Computed values

- lacunar spinel GaV₄S₈ (F4̄3m): DFT-PBEsol a-axis lattice constant 9.583 Å, D_calc 3.999 g/cm^3, nearest-neighbor distance averaged over all atoms 2.289 Å, separation of the closest pair of atoms 2.286 Å; vs experiment: a = 9.661 Å (diffraction)
- NbCrGe (P-62m), (10-10) surface, 17.4 Å film: DFT-PBEsol (remark: doubtful) electron work function 4.40 eV
- SnSi5C6 (P3m1), neutral Si vacancy (site 1 of 5), 48-atom cell: DFT (LDA) total magnetic moment per cell 0.000 Bohr magnetons, largest local spin magnetic moment μ_spin 0.000 Bohr magnetons
- orthorhombic TlGeI₃ (Cmcm), neutral antisite germanium on the iodine sublattice (Ge_I) (site 2 of 2), calculated in a cell of 30 atoms: DFT-r2SCAN average outward relaxation of the first-neighbor shell around the defect -0.195 Å, maximum displacement of a host atom from its unrelaxed position 0.845 Å
- wurtzite cadmium(II) sulfide (101̄0) (P6₃mc), slab thickness = 10.9 Å: HSE06@PBE conduction band minimum below the vacuum level 4.34 eV; vs experiment: CdS (P63mc): electron affinity = 4.5 eV (approximate value)
- anatase HfO2 (I41/amd), neutral Hf vacancy, 30-atom cell, Hf-rich: DFT-r2SCAN formation energy E_f 18.94 eV
- cubic Co₄MoTa (F4̄3m), neutral antisite cobalt on the molybdenum sublattice (Co_Mo), vs. pure elements, 24 atoms/cell: DFT-r2SCAN (remark: doubtful: it includes the strain energy of another functional's geometry) formation energy E_f -2.56 eV
- K3P (P63/mmc), (0001) surface, 20.3 Å film: DFT-PBEsol (remark: doubtful: it includes the strain energy of another functional's geometry) E_surf 0.24 J/m²
- AgCuIn4 (I422): DFT-PBE density of electronic states g(E) within roughly 0.4 eV on either side of the Fermi level 0.359 states/eV per atom
- 3R-WS2 (R3m), sheet, 5 layers: DFT (LDA) cleavage energy 0.21 J/m²
- cubic ZnCuNi₂ (Fm3̄m), neutral nickel vacancy (V_Ni), calculated in a cell of 32 atoms: DFT-PBEsol density of electronic states g(E) within roughly 0.4 eV on either side of the Fermi level 0.517 states/eV per atom
- Nb4CN (P21/m), (010) surface, 6.2 Å film: DFT-r2SCAN electron work function 3.43 eV